Au8 Cr1 [I4/mmm], (110)-oriented surface, 12.2 Å film by r2SCAN -> surface energy 0.98 J/m²
Ni, Cr_Ni, 1 in 27 by OFR2 (remark: doubtful: it includes the strain energy of another functional's geometry) -> substitution energy 0.27 eV
LiSb3O8 [P21/c], Pd substituting for Li, 1 in 4 by SevenNet-0 (machine-learned potential) -> substitution energy 4.23 eV
Hf1 Mg2 Zn3 [P4/mmm], (110)-oriented surface, 8.9 Å film by r2SCAN -> density of states within about 0.2 eV of the Fermi level 0.454 states/eV per atom
chalcopyrite MgSiAs2, Cu_Si, 1 in 10 by PBEsol+DMFT -> largest lasting moment of a d shell in the paramagnet 0.013 μB, largest instantaneous moment of a d shell 0.304 μB
S1 Sb1 Sc2 [R3m] by r2SCAN -> density of states within about 0.2 eV of the Fermi level 0.576 states/eV per atom, mean Fermi velocity 3.395 10⁵ m/s
ScVP2O8 [C2/m], neutral V interstitial, 36-atom cell by r2SCAN -> net spin moment of the cell 11 μB, largest spin moment on one atom 2.310 μB
Cd1 Pb1 Rb2 [Cmcm], Rb_i^{0}, 32-atom cell by r2SCAN -> largest shift of a host atom 3.451 Å
SnSe [P21/m], sheet, 1 layer by HSE06 (remark: doubtful: the cells may differ in a second way, such as a distortion that only some of them made, so their differences needn't come from the stated change) -> theoretical smallest direct gap 1.380 eV, hole mass (harmonic mean over directions) 0.108 m_e [experimental value: bulk SnSe (orthorhombic (GeS-type, Pnma)): smallest direct gap 1.07 eV (single crystal, 20 K, photoreflectance)]
Pt2Ni3Cu [P4/mmm] by PBEsol -> lattice constant a 2.660 Å, lattice constant c 10.34 Å, density 14.30 g/cm³, mean distance to the nearest neighbour 2.527 Å, mean distance from Ni to its 12 nearest neighbours 2.588 Å
orthorhombic KCN [Pmmn], (001)-oriented surface, 21.1 Å film by PBEsol+D3(BJ) -> electron affinity 1.83 eV
LaPdAs [Cmcm] by optPBE-vdW (remark: doubtful: the average over energy may be far from the value at the Fermi level itself, and can even change the other way) -> density of states within about 0.4 eV of the Fermi level 0.498 states/eV per atom
MnV2B4 [Imm2] by r2SCAN -> volume 8.3 Å³ per atom
Ge1 Pd1 Ti1 [P6_3mc], (11-20)-oriented surface, 8.4 Å film by r2SCAN -> mean distance to the nearest neighbour 2.506 Å, distance between the film's outermost nuclei 6.580 Å, shortest distance between two atoms 2.465 Å
C1 N1 Ta2 [P-6m2], (11-20)-oriented surface, 8.9 Å film by BEEF-vdW (remark: doubtful: it includes the strain energy of another functional's geometry) -> surface energy 2.86 J/m²
As5 Ga7 Sb2 [Imm2], Se_Sb, 1 in 4 by r2SCAN -> lattice constant a 4.101 Å, lattice constant b 28.76 Å, lattice constant c 5.785 Å, mean distance from the doped site to its 4 nearest neighbours 2.580 Å, change in volume per atom -0.050 %
Fe7 In1 N2 [Fm-3m], Si_In, 1 in 4 by r2SCAN -> density of states within about 0.4 eV of the Fermi level 0.693 states/eV per atom, spin polarisation near the Fermi level -71.78 %, largest spin moment on one atom 3.175 μB
ordered Hf0.25Zr0.75Se3 [Cm] by LDA -> theoretical band gap 0.33 eV
RbIF [I4/mmm], (101) surface, 8.1 Å film by r2SCAN -> ionization potential 4.47 eV
Al4 As3 In1 P2 [Imm2], (100)-oriented surface, 8.0 Å film by TASK -> ionization potential 5.45 eV
Cl5 Cs4 Tl1 [I4], (110)-oriented surface, 7.6 Å film by PBEsol -> ionization potential 4.91 eV
C1 Hf2 Ni1 [Cmcm], (110)-oriented surface, 9.8 Å film by HISS -> work function 3.28 eV
Sn7 Y3 [Cmmm] by r²SCAN+rVV10 -> volume 25.7 Å³ per atom
Ta4 V9 [R-3m] by r2SCAN -> lattice constant a 4.962 Å, lattice constant c 27.24 Å